Calculated properties

Crystal  Symmetry  System  measured  Functional  Remark  Result
Zr2Te  #63  biaxially strained by +3% in the (010) plane, cell otherwise fixed  -  HSEsol+SOC  -  DOS near EF (about ±0.2 eV) 0.449 states/eV per atom
Ti3VC3  #63  -  -  HSE06  -  DOS near EF (about ±0.4 eV) 0.310 states/eV per atom
NaFeAlH6  P312  -  -  B3LYP  -  calculated min. direct gap 3.519 eV
B2 TiRu  -  applied [110]–[001] shear of +4.5%  -  r²SCAN  -  589 nm reflectivity 59.46 %; n(589 nm) 5.600; imaginary part of the refractive index at 589 nm 3.420; n(193 nm) 0.851; imaginary part of the refractive index at 193 nm 2.862
MnNi2  #12  -  -  r²SCAN  -  DOS near EF (about ±0.4 eV) 1.004 states/eV per atom; maximum spin magnetic moment on a single atom 3.628 μB
Ba2CoAgN  #123  -  -  r²SCAN  -  density 6.385 g/cm^3; ⟨dNN⟩ 2.543 Å; lattice constant a 5.790 Å; unit-cell parameter c 3.534 Å; mean distance between the silver site and the 10 closest atoms 3.420 Å
Pb4Sn3S6Se  #8  under an applied pressure of 4 GPa  -  N12  -  volume per atom 24 Å³/atom
Bi2CN2O2  #164  (10-10) in-plane biaxial strain of -1.2%  -  r²SCAN  -  energy relative to the unstrained structure 2.354 meV/atom; ⟨σ∥⟩ (tension positive) -1.856 GPa
delafossite CuInO2  R-3m  +1.12% shear strain between [0001] and [11-20]  -  HSE06  -  calculated energy band gap 1.7 eV
ScSb2  #129  constrained to the USb2 lattice  -  PBEsol  -  DOS near EF (about ±0.4 eV) 0.737 states/eV per atom
Ga3AlN2As2  #6  -  -  HSE06  -  DOS near EF (about ±0.2 eV) 0.009 states/eV per atom
CsInBr3  #148  -  -  r²SCAN  -  formation energy from the elements -1.5 eV/atom
LaZnHfAs3  #11  uniaxially strained by +1.2% along [001]  -  HSE06  -  DOS near EF (about ±0.4 eV) 0.082 states/eV per atom
Al3In3P2N3Sb  #25  (100) in-plane biaxial strain of -0.5%  -  r²SCAN  -  DOS near EF (about ±0.4 eV) 0.222 states/eV per atom; energy relative to the unstrained structure 0.483 meV/atom; ⟨σ∥⟩ (tension positive) -0.804 GPa
Cs2BaSn2Te4  C2/m  -  -  PBEsol  -  calculated min. direct gap 0.722 eV
C2I4O2Pt2  #15  (001) in-plane biaxial strain of -0.75%  -  r2SCAN+D3(BJ)  -  maximum first-shell Pt–neighbour separation r_max 1.845 Å
BaTi2AlO6  #8  -  -  TM  -  maximum spin magnetic moment on a single atom 0.701 μB
Zr2CoGe  P21/m  +1% biaxial strain in the (010) plane, other dimensions held  -  PBEsol  -  DOS near EF (about ±0.2 eV) 0.953 states/eV per atom; energy relative to the unstrained structure 3.089 meV/atom; ⟨σ∥⟩ (tension positive) 2.900 GPa
PdZn  Pmmn  -  -  RPA@r2SCAN  doubtful: it includes the strain energy of another functional's geometry  formation energy from the elements -0.5 eV/atom
TiCu3Al8  #21  under an applied pressure of 6 GPa  -  TM  -  calculated energy band gap 0.0 eV
L12 Pt3In  -  -  -  PBEsol  -  DOS near EF (about ±0.2 eV) 0.746 states/eV per atom; average electron speed at the Fermi level 3.977 10⁵ m/s
TiRh2Al5  #8  -  -  r2SCAN+SOC  -  calculated energy band gap 0.0 eV
K5Br4I  #12  -  -  DD-PBE0  -  calculated energy band gap 6.6 eV
Au2C2N2SeS  #6  -  -  HSE06  -  average electron effective mass 1.09 m_e
Co2CuAl  P4/mmm  -  -  EAM (force field)  -  elastic stiffness c44 57.19 GPa; Poisson's ratio (Voigt–Reuss–Hill average) 0.322; longitudinal sound speed in the polycrystalline material 4.434 km s⁻¹; shear sound speed (polycrystalline) 2.274 km s⁻¹; Debye temperature from elastic wave velocities 326.0 K
Sr2CuAuO4  #12  -  -  MS2  doubtful: it includes the strain energy of another functional's geometry  formation energy from the elements -1.6 eV/atom
CdAl2O4 (cadmium aluminum oxide)  #111  -  -  optB88-vdW  -  average electron effective mass 0.35 m_e
CoIn2  #70  uniaxially strained by +1.5% along [001]  CoIn2 (Fddd): a = 5.282, b = 9.402, c = 17.846 Å (diffraction, on the paper's own axes); unstrained CoIn2 (CuMg2 type, Fddd): density 8.68 g/cm³  r²SCAN  -  lattice constant a 5.136 Å; lattice parameter b 9.468 Å; unit-cell parameter c 17.95 Å; density 8.782 g/cm^3; ⟨dNN⟩ 2.659 Å; minimum first-shell coordination distance d_min of Co 2.651 Å
Cd2WMoN4  #187  -  -  AM05  -  DOS near EF (about ±0.2 eV) 0.130 states/eV per atom
Mo3CrAl2C2  #156  applied [1-100]–[11-20] shear of +6.75%  -  MS-PBEl  -  DOS near EF (about ±0.2 eV) 0.608 states/eV per atom
ScGeBiTe4  -  2D sheet, isotropic in-plane strain of +3%  -  WC  doubtful  VBM depth below vacuum 5.8 eV
TiNbPt14  #2  -  -  HSE12s  -  calculated energy band gap 0.0 eV